Calculated properties

Na2TlPO4 (Imm2, No. 44) by hybrid DFT (HSE06) => calculated bandgap 4.66 eV
CaInLaGa (F-43m, No. 216) by hybrid DFT (HSE06) => calculated bandgap 0.00 eV
B5P3Sb2 (R3m, No. 160), +3% biaxial strain parallel to (0001) by DFT (r2SCAN) => calculated bandgap 0.46 eV
LaY3In4O12 (Pm, No. 6) by DD-r2SCANH => calculated bandgap 5.28 eV
MoPt (P-6m2, No. 187) by r2SCAN+SOC => calculated bandgap 0.00 eV
LaGaSe2 (P2_1, No. 4) by PBE0 => calculated bandgap 1.67 eV
MgZn2O3 (P3m1, No. 156) by DFT-LDA => calculated bandgap 1.31 eV [observed: MgZn2O3 (alloy, P63mc): band gap = 3.99 eV (film, optical transmission)]
Ti3C2N (P-3m1, No. 164), in the Zr3C2N lattice by optB86b-vdW => calculated bandgap 0.00 eV
In2AlAsSb2 (P3m1, No. 156) by LC-ωPBE => calculated bandgap 4.61 eV
Sc2ZnGeO6 (R3, No. 146), under +5.4% shear between [11-20] and [1-100] by DFT-LDA => calculated bandgap 3.36 eV
MgRh2In (Fm-3m, No. 225) by PBEsol+DMFT => calculated bandgap 0.00 eV
Sr4Mn4Sn3Ge (I4mm) by HSEsol (remark: not the ground state) => calculated bandgap 0.00 eV
In3GaBi4 (I-42m, No. 121) by hybrid DFT (HSE06) => calculated bandgap 0.00 eV
GaAl4PSb4 (R3m, No. 160), +3% biaxial strain parallel to (0001) by vdW-DF-cx (remark: doubtful: the gap is so narrow that the bands may be crossed or inverted) => calculated bandgap 0.11 eV
Ag2SnGeTe4 (Fmm2, No. 42) by optB88-vdW => calculated bandgap 0.00 eV
ScAl3N4 (P3m1), -1% biaxial strain in the (0001) plane by hybrid DFT (HSE06) => calculated bandgap 4.17 eV
SnPbGeTe3 (Cc) by hybrid DFT (HSE06) => calculated bandgap 0.90 eV
BiSb (R3m) by optB86b-vdW (remark: doubtful: so small a gap may close between the k-points) => calculated bandgap 0.03 eV
SrZn2InSi (C2, No. 5) by hybrid DFT (HSE06) => calculated bandgap 0.00 eV
CdZnSe2 (R3m, No. 160), +1% biaxial strain parallel to (0001) by mTASK => calculated bandgap 2.33 eV [observed: unstrained CdZnSe2 (alloy, F-43m): band gap = 2.1 eV (experimental value quoted from Adachi's 2009 compilation)]
TlSe-type InGaTe2 (I4/mcm) by LMBJ => calculated bandgap 0.17 eV
KAg2Cl3 (Immm) by SCAN0 => calculated bandgap 3.70 eV
W2TiSi2C5 (R3m, No. 160), uniaxial strain ∥ [0001]: +3%, transverse dimensions constant by r2SCAN+rVV10 => calculated bandgap 0.00 eV
FeCN2 (R-3m) by DFT (PBEsol) => calculated bandgap 0.00 eV
HfPdZnSi2 (I-4m2) by LAK => calculated bandgap 0.00 eV
LaOsSi3 (I4mm, No. 107), in the LaFeSi3 lattice by LAK => calculated bandgap 0.00 eV
NbSe2 (niobium diselenide) (C2/m, No. 12) by SCAN+rVV10 => calculated bandgap 0.00 eV [observed: NbSe2 (trigonal prismatic polymorph): band gap = 0 eV (a metal, no gap)]
MgZnO2 (P-4m2, No. 115), -4.5% biaxial strain parallel to (001) by r2SCAN0 => calculated bandgap 4.47 eV [observed: Mg0.5Zn0.5O (alloy): band gap = 4.5 eV (film, metastable solid solution)]
AuGaTe2 (P1) by DFT-LDA => calculated bandgap 0.24 eV
Hf3ZnN (Pm-3m) by HISS+SOC => calculated bandgap 0.00 eV
Cu2InGaSe4 (I-4, No. 82) by r2SCAN+D4 => calculated bandgap 1.45 eV
SrPtO3 (Imma), +1% biaxial strain in the (100) plane by hybrid DFT (HSE06) => calculated bandgap 1.44 eV